DFT results

Within DFT-PBEsol, Al4AsSb3 (R3m) (biaxially strained by +1% in the (0001) plane) (remark: without LO-TO splitting) is found to have a top zone-centre optical mode of 350 cm^-1. Within DFT-PBE, the tungsten molybdenum nitride WMo2N3 (C2/m) is found to have a shortest W–neighbor distance in the first coordination shell of 2.169 Å and a d_max from W to its first coordination shell of 2.188 Å. Within GFN1-xTB (tight binding), Ga7BN8 (Pm) is found to have a softest optical mode frequency at q = 0 (negative if unstable) of 103.2 cm^-1. Within DFT-PBEsol, the tantalum chromium aluminum carbide TaCrAlC (P6_3mc) is found to have a volume per atom of 12.5 Å³ per atom. As measured, SiC (R3m) at ambient pressure has a volume of 10.33 Å³/atom (diffraction). 4H-carborundum (P6_3mc) (at p = 6 GPa) was studied in DFT-PBE, where its volume per atom equals 10.2 Å³ per atom. Within DFT-PBE, the calcium strontium titanium oxide CaSrTi2O6 (Amm2) is found to have a formation enthalpy of -3.13 eV atom⁻¹. In experiments on BN (F-43m), the volume is 5.91 Å³/atom (diffraction). Within GFN1-xTB (tight binding), boron nitride (Fmm2) is found to have a volume per atom of 9.3 Å³ per atom. Within DFT-PBEsol, GeHfO4 (P-42_1m) is found to have a stiffness matrix element C13 of 155.9 GPa, a stiffness matrix element C33 of 477.3 GPa, a stiffness matrix element C44 of 117.1 GPa, a Poisson's ratio ν_H in the Hill approximation of 0.279, a longitudinal sound velocity v_l (polycrystalline) of 6.861 km s⁻¹ and a transverse acoustic velocity v_T in polycrystalline form of 3.799 km s⁻¹. Within PET-MAD-S 1.6 (machine-learned potential), the lanthanum lutetium aluminum oxide LaLuAl2O6 (R32) is found to have a volume per atom of 10.4 Å³ per atom. Within GFN1-xTB (tight binding), zinc-blende BP (F-43m) (-1.5% biaxial strain in the (001) plane) is found to have an E(ε) − E(0) of 5.885 meV per atom and an average in-plane stress (tensile positive) of -5.369 GPa. Within SevenNet-l3i5 (machine-learned potential), the tin cadmium zinc oxide SnCdZn2O4 (P1) is found to have a softest optical mode frequency at q = 0 (negative if unstable) of 62.03 cm^-1. A two-dimensional structure of SnSSe was studied in DFT (LDA) (remark: without LO-TO splitting), where its top zone-centre optical mode equals 332 cm^-1.